formula	space group	system	functional	V/N [Å^3/atom]	experimental value
lithium selenoindate	Ibam	-	r2SCAN+rVV10	24.1	-
bismuth orthoniobate	Pnc2	-	r²SCAN	13.7	BiNbO4 (P-1): volume 13.55 Å³/atom (diffraction)
LiH2PO4·H2O	P1	-	r2SCAN+rVV10	8.8	-
NaOs2Cl6	C2/m	-	r²SCAN	22.2	-
Ca2Mn5Al3	I4/mmm	-	r²SCAN	19.9	-
diantimony tritelluride	Cmcm	-	r2SCAN+D4	31.4	Sb2Te3 (R-3m): volume 31.24 Å³/atom (diffraction)
PbFCl-type strontium bromide fluoride	-	-	GGA-PBE	22.7	-
MgZrF6	Fm-3m	-	GGA-PBE	16.4	-
KCr2F6	P4mm	-	r2SCAN+U	14.2	-
Ba2CoSi2O7	C2/c	-	PBE+U	15.4	volume 14.91 Å³/atom (diffraction)
Ta2OsB2	Cmmm	-	GGA-PBE	12.0	-
ScSBr	Pmmn	-	GGA-PBE	29.9	-
Cs7V2F11	I4/mmm	-	r2SCAN+U	21.6	-
trilithium borate	P-1	-	r²SCAN	9.2	Li3BO3 (P21/c): volume 8.74 Å³/atom (diffraction)
YbPt	P63/mmc	-	GGA-PBE	23.9	YbPt (Pnma): volume 20.63 Å³/atom (diffraction)
CsCdBrCl2	P4/mmm	-	r2SCAN+rVV10	30.0	-
LuOsIrB2	Fdd2	-	r²SCAN	14.3	-
ThFe3Al2	P6/mmm	-	r²SCAN	16.4	-
MgCrB4	P6/mmm	spin polarization neglected	r²SCAN	8.4	-
CaW2B2	I4/mmm	-	GGA-PBE	16.2	-
Na2EuPt2	P-3m1	-	GGA-PBE	24.9	-
NaNi2O3	P2/m	-	r2SCAN+U	9.5	-
SrMg4PbSb2	R-3m	-	r²SCAN	28.9	-
Gd2NbB6	P6/mmm	-	GGA-PBE	11.1	-
GdNi2Si2	I4/mmm	-	r²SCAN	15.0	-
Cs3As2Cl9	R3m	-	r2SCAN+rVV10	29.4	-
Si2HBr	P3m1	-	optB86b-vdW	21.8	-
Li2SiAs2	Pna21	-	r²SCAN	18.5	-
CaMg2In2N4	P-3m1	-	r²SCAN	14.1	-
MnNi2Be2	P4mm	-	r²SCAN	9.7	-
Na5Mn6Pd12O36	P2/m	-	r2SCAN+U	13.5	-
Co3Fe9O16	P2	-	r2SCAN+U	10.6	-